Simulation summary

r2SCAN+D3(BJ) run on AgCdCuSe4Si (space group I-4, No. 82), [110] axis strained uniaxially by +1.2% finished: cell volume per atom = 23.6 Å^3/atom
PET-OMat-S (machine-learned potential) run on GeO3Zn (space group C2/m, No. 12) finished: cell volume per atom = 11.0 Å^3/atom
PET-MAD-S 1.6 (machine-learned potential) run on Bi2O6W (space group Aea2, No. 41) finished: cell volume per atom = 13.9 Å^3/atom [experiment: Bi2O6W (Pca21): volume 13.55 Å³/atom (diffraction)]
HISS run on CGaTaTi (space group P-3m1, No. 164), (0001) biaxial strain, ε = +3% finished: cell volume per atom = 14.2 Å^3/atom
DFT (PBEsol) run on MgPbS3Se3Sn4 (space group P2/m, No. 10) finished: cell volume per atom = 24.6 Å^3/atom
HSE06 hybrid DFT run on LaPt3 (space group Pm-3m, No. 221) finished: cell volume per atom = 18.6 Å^3/atom [experiment: volume 16.91 Å³/atom (diffraction)]
r2SCAN-L run on AgH5Rb4 (space group R-3m, No. 166) finished: cell volume per atom = 21.5 Å^3/atom
PET-OMAD-S (machine-learned potential) run on Bi2CdSi (space group I-42d, No. 122) finished: cell volume per atom = 33.0 Å^3/atom
DFT (PBEsol) run on OSeZn2 (space group P3m1, No. 156), at a pressure of 1 GPa finished: cell volume per atom = 16.5 Å^3/atom
r2SCAN meta-GGA run on ordered MgS0.5Se0.5 (space group P-4m2, No. 115), (100) biaxial strain, ε = +0.5% finished: cell volume per atom = 24.5 Å^3/atom
r2SCAN+rVV10 run on B4HfSc (space group P6/mmm, No. 191), superlattice period 1 + 1 finished: cell volume per atom = 9.9 Å^3/atom
r2SCAN+SOC run on TaTiZn4 (space group P4/mmm, No. 123) finished: cell volume per atom = 14.9 Å^3/atom